Calculated properties

PET-OMAD-S (machine-learned potential) run on tetragonal AuGeIn2Sr (space group I4mm, no. 107) finished: formation energy per atom = -0.50 eV per atom
PBEsol run on Ba2Cu4Sn3Bi (space group P-4m2), +2% biaxial strain in the (100) plane finished: E_strained − E_unstrained = 5.624 meV atom⁻¹, avg. in-plane stress (+ = tension) = 1.903 GPa
PBEsol run on WCo3Si5 (space group I-4m2), +1.6% biaxial strain in the (001) plane finished: atomic volume = 13.3 Å3/atom
PBEsol run on SrCu2O2 (space group I41/amd), -2% biaxial strain in the (100) plane finished: calculated min. direct gap = 1.684 eV; vs measured: unstrained SrCu2O2 (tetragonal, I41/amd): band gap 3.3 eV (direct)
PBEsol run on trigonal As3Ga3InSb (space group P3m1, no. 156), at the lattice parameters of InGa3P3Sb finished: elastic stiffness c44 = 25.46 GPa, Hill-averaged Poisson ratio = 0.337, vL (polycrystal) = 4.647 km s⁻¹, aggregate shear-wave velocity VS = 2.302 km s⁻¹, Debye temperature ΘD from the average sound velocity = 268.8 K
r2SCAN run on rhombohedral Al3In2N3P2 (space group R3m, no. 160), at the lattice parameters of Ga2Al3N3P2 finished: nearest-neighbor distance averaged over all atoms = 1.995 Å, mean first-shell distance at the In site = 2.082 Å
PBEsol run on orthorhombic Hg5MgS6 (space group C222, no. 21) (remark: without LO-TO splitting) finished: top zone-centre optical mode = 336 cm-1
PET-OMat-S (machine-learned potential) run on rhombohedral As2Ga4NSb (space group R3m, no. 160) (remark: without LO-TO splitting) finished: top zone-centre optical mode = 560 cm-1
PBEsol run on MgVRh4Ga2 (space group P4/mmm) finished: average DOS within approximately ±0.2 eV of the Fermi level = 0.803 states/eV per atom, spin polarisation near the Fermi level = 50.49 %, highest spin magnetic moment among all atomic sites = 0.552 Bohr magnetons, magnetocrystalline anisotropy energy (MAE, easy axis positive) = 0.036 meV atom⁻¹, magnetocrystalline anisotropy energy density (positive for an easy axis) = 0.421 MJ/m³, orbital moment m_orb of the most strongly magnetic element = -0.008 Bohr magnetons
rVV10 run on triclinic C24H15F6O8PTe8 (space group P-1, no. 2) finished: wavenumber of the lowest-lying optical phonon at the Brillouin zone centre (negative if imaginary) = -1013 cm-1
r²SCAN+D3(BJ) run on CO2 (space group P42/mnm), started as P42/mnm finished: ΔE relative to Pa-3 = 8.81 meV atom⁻¹
rVV10 run on monoclinic As2Br2SeTe (space group Pm, no. 6) finished: wavenumber of the lowest-lying optical phonon at the Brillouin zone centre (negative if imaginary) = 57.91 cm-1
LDA run on tetragonal Al2CuPSe2 (space group I-4m2, no. 119) finished: calculated min. direct gap = 0.934 eV
PBEsol run on monoclinic Al15La3O37Zr5 (space group Cc, no. 9) (remark: doubtful: the cell isn't fully relaxed) finished: Debye temperature ΘD from the average sound velocity = 563.2 K
r2SCAN run on W6Fe7 (space group R-3m) (remark: doubtful) finished: atomic volume = 13.3 Å3/atom
r²SCANh run on X2-Y2SiO5 (space group C2/c), -1% biaxial strain in the (001) plane finished: calculated min. direct gap = 6.338 eV; vs measured: unstrained Y2SiO5 (C2/c): optical gap 6.69 eV (8 K)
rVV10 run on C3H7PO2 (space group P-1), at 4 GPa (remark: doubtful) finished: CBM effective mass = 2.71 mₑ
TM run on rhombohedral CaIn2S4 (space group R3m, no. 160) finished: CBM effective mass = 0.21 mₑ
PBEsol+SOC run on KCoBr3 (space group P63/mmc), spins alternating (0001) planes finished: average DOS within approximately ±0.2 eV of the Fermi level = 1.459 states/eV per atom, highest spin magnetic moment among all atomic sites = 2.293 Bohr magnetons, largest magnitude of the atomic orbital moment μL = 0.419 Bohr magnetons
LDA run on cubic CaVO3 (space group Pm-3m), on the lattice of SrVO3 (remark: doubtful) finished: highest spin magnetic moment among all atomic sites = 0.210 Bohr magnetons
PET-MAD-S 1.6 (machine-learned potential) run on trigonal Cd5Hg3S7Se (space group P3m1, no. 156) finished: wavenumber of the lowest-lying optical phonon at the Brillouin zone centre (negative if imaginary) = 14.88 cm-1
vdW-DF3-opt1 run on rhombohedral Hg3Mg4S6Se (space group R3m, no. 160) finished: atomic volume = 24.4 Å3/atom
HSE06 run on tetragonal InN (space group P4_2/mnm, no. 136), ε_biax = -0.5% in the (001) plane finished: lattice strain perpendicular to the (001) planes = 0.417 %
HSE06 run on CaYCu2Sn2 (space group P-3m1) finished: average DOS within approximately ±0.2 eV of the Fermi level = 0.381 states/eV per atom